ScInGa2O6 (P3m1), at 2 GPa; DFT (PBEsol); unit-cell edge length a: 3.304 angstrom; c-axis lattice parameter: 12.10 angstrom; crystal density: 5.736 g/cm^3; average nearest-neighbor distance ⟨d_NN⟩: 2.007 angstrom; smallest first-neighbour distance of indium: 2.182 angstrom; distance from indium to the furthest atom in its first coordination sphere: 2.192 angstrom
mullite-type Bi2Al4O9, +6.75% [001]/[010] shear strain; TPSS; calculated lowest direct bandgap: 2.827 eV
W3S4Se2, free-standing 2D crystal, uniaxial strain ε_xx = +3%, x ∥ shortest lattice vector; HSE06@PBE; calculated lowest direct bandgap: 2.255 eV
SnGeSi4N8 (Pm), -1% biaxial strain in the (001) plane; DFT (PBEsol); directional harmonic mean hole mass ⟨1/m_h*⟩⁻¹: 1.674 mₑ
SrBi2O4, free-standing 2D crystal; PBE+D3; calculated E_gap: 2.79 eV
SrPbTi2O6 (Pmm2); DFT (PBEsol); unit-cell edge length a: 3.892 angstrom; b-axis lattice constant: 7.797 angstrom; c-axis lattice parameter: 3.995 angstrom; crystal density: 6.663 g/cm^3; average nearest-neighbor distance ⟨d_NN⟩: 2.028 angstrom; smallest first-neighbour distance of lead: 2.522 angstrom
Ti4Al2CN (P-3m1), under 2.5 GPa; DFT (PBEsol); unit-cell edge length a: 2.992 angstrom; c-axis lattice parameter: 13.50 angstrom; crystal density: 4.307 g/cm^3; average nearest-neighbor distance ⟨d_NN⟩: 2.256 angstrom; smallest first-neighbour distance of aluminum: 2.811 angstrom; distance from aluminum to the furthest atom in its first coordination sphere: 2.992 angstrom [lab value: Ti2AlC0.5N0.5 (alloy, 211 MAX phase, P63/mmc) at ambient pressure: density 4.2 g/cm³]
GaAlO3 (R3m), +2% (0001) biaxial strain, out-of-plane dimension fixed; DFT (PBEsol); directional harmonic mean hole mass ⟨1/m_h*⟩⁻¹: 0.697 mₑ; energy relative to the unstrained structure: 12.51 meV per atom; mean biaxial stress (tension positive): 10.29 GPa
W2S3Se (P-6m2), P-6m2 configuration, 15% heteroatomic pairs; PBE+D3(BJ); crystal density: 8.350 g/cm^3; average nearest-neighbor distance ⟨d_NN⟩: 2.440 angstrom; unit-cell edge length a: 3.183 angstrom; c-axis lattice parameter: 24.60 angstrom
SnS2 (Fd-3m), under biaxial strain of -0.5% in the (001) plane; DFT (PBEsol); energy relative to the unstrained structure: 0.254 meV per atom; mean biaxial stress (tension positive): -0.340 GPa
RuO2 (Fm-3m); r2SCAN meta-GGA; E_form: -1.08 eV/atom [lab value: RuO2 (tetragonal, P42/mnm): formation enthalpy -305 kJ/mol (298 K)]
Ge7Si3 (R3m), under biaxial strain of +1% in the (11-20) plane; DFT (PBE); calculated E_gap: 0.20 eV
ZrTiO4 (Cmmm), -1% biaxial strain in the (001) plane; DFT (PBE); unit-cell edge length a: 6.641 angstrom; b-axis lattice constant: 6.711 angstrom; c-axis lattice parameter: 3.154 angstrom; crystal density: 4.797 g/cm^3; average nearest-neighbor distance ⟨d_NN⟩: 1.997 angstrom; smallest first-neighbour distance of titanium: 1.957 angstrom [lab value: unstrained ZrTiO4 (orthorhombic, Pbcn): density 5.15 g/cm³ (theoretical density from unit cell)]
In2BiF (P4/nmm), under biaxial strain of -1.6% in the (001) plane; r2SCAN+rVV10; DOS near E_F (about ±0.2 eV): 0.241 states/eV per atom
ZnSiSe3 (R3c); DFT (PBEsol) (remark: doubtful: it includes the strain energy of another functional's geometry); E_form: -0.28 eV/atom
rock-salt ScN; DFT (PBE); crystal density: 4.262 g/cm^3; average nearest-neighbor distance ⟨d_NN⟩: 2.256 angstrom; unit-cell edge length a: 4.513 angstrom; ⟨d⟩ from the Sc site to its 6 NNs: 2.256 angstrom [lab value: density 4.34 g/cm³ (NaCl type, 298 K), a = 4.509 Å (diffraction)]
NaCuSe (P4/nmm), uniaxially strained by +1.2% along [110]; PET-MAD-S 1.6 (machine-learned potential); lowest optical phonon frequency at Γ (imaginary shown as negative): 61.78 cm^-1
TiSi2TaC4 (P3m1), under biaxial strain of +0.8% in the (11-20) plane; DFT (PBE); unit-cell edge length a: 3.225 angstrom; c-axis lattice parameter: 11.00 angstrom; crystal density: 5.613 g/cm^3; average nearest-neighbor distance ⟨d_NN⟩: 1.961 angstrom; smallest first-neighbour distance of titanium: 2.007 angstrom; distance from titanium to the furthest atom in its first coordination sphere: 2.140 angstrom
Ta2NbMoCo8 (P3m1), under biaxial strain of +0.8% in the (0001) plane; PET-OMat-S (machine-learned potential); V/N: 12.6 Å3/atom
InBSb2 (P3m1); PET-OMat-S (machine-learned potential); V/N: 25.9 Å3/atom
Ni4N (Pm-3m), under biaxial strain of +1% in the (110) plane; DFT (PBEsol); V/N: 10.0 Å3/atom
GeSnO4 (Cmmm); DFT (PBEsol) (remark: doubtful); ⟨ε_∞⟩: 4.648; static refractive index n(0) averaged over directions: 2.156
Ru11Pt (Pmm2); r2SCAN meta-GGA; calculated E_gap: 0.00 eV
Mn3PtCo2Sb3 (P3m1); r2SCAN meta-GGA; magnetization M: 1.16 Bohr magnetons per atom